Calculated properties

SrMg5P4 (P-3m1) was studied in r²SCAN, where its hole conductivity effective mass (directional harmonic mean) equals 0.363 m₀. Within HSE06, GeSi5C2 (Pmm2) (+2.4% uniaxial strain along [100]) (remark: without LO-TO splitting) is found to have a highest Γ-point phonon frequency of 681 cm^-1. Within LDA (VWN), spinel MgV2O4 (Fd-3m) (+3% biaxial strain in the (001) plane) (remark: not the ground state) is found to have a density of states within about 0.4 eV of the Fermi energy of 0.672 states/eV per atom, a degree of spin polarisation around E_F of 67.29 % and a largest on-site spin moment of 1.508 μB. When MgV2O4 (Fd-3m) is measured, the ordered moment is 0.47 μB (for V, the component along c, at a low temperature, by neutron diffraction, on a single crystal). CoPS (Pmn21, No. 31) (under uniaxial strain of -1% in the [100] direction) was studied in PET-OMat-S (machine-learned potential), where its energy difference ΔE with respect to the unstrained lattice equals 0.845 meV atom⁻¹ and its stress along the uniaxial loading direction (positive for tension) equals -1.997 GPa. Within HISS, Cl6Na2Ru (R-3, No. 148) is found to have a magnetic moment of 0.22 μB per atom. AgF6Si (P-1, No. 2) was studied in optB88-vdW, where its density of states within about 0.2 eV of the Fermi energy equals 0.671 states/eV per atom. Within PBEsol, MgPd3Sc2 (P4/mmm, No. 123) is found to have a lowest Γ-point phonon frequency excluding acoustic modes (imaginary reported as negative) of 84.31 cm^-1, an ab-plane electron-phonon resistivity at room temperature of 12.24 μΩ cm, a phonon-limited electrical resistivity ρ_c at room temperature of 10.02 μΩ cm, an electron-phonon coupling strength λ of 0.285 and an electron mean free path at room temperature of 9.004 nm. AuCu2In6Pd3 (R-3, No. 148) was studied in MACE-MPA-0 (machine-learned potential), where its volume per atom equals 21.0 A^3/atom. ordered WSe1.25Te0.75 (P3m1, No. 156) (under uniaxial strain of +2% in the [1-100] direction) was studied in HSE06, where its calculated energy gap equals 0.71 eV. Within r²SCAN+rVV10, rhombohedral BN (-1% (0001) biaxial strain) is found to have a calculated smallest valence-to-conduction band gap at the same k-point of 5.462 eV. As measured, BN (hexagonal (layered), P63/mmc) has a smallest direct gap of 6.42 eV (film, 300 K, photocurrent excitation spectroscopy). delta-Sb2Te (+1.5% (10-10) biaxial strain) was studied in rVV10, where its lowest Γ-point phonon frequency excluding acoustic modes (imaginary reported as negative) equals 22.85 cm^-1. Within PET-OMAD-S (machine-learned potential), N4Nb2TiW (Pmm2, No. 25) is found to have an incompressibility of 300 GPa.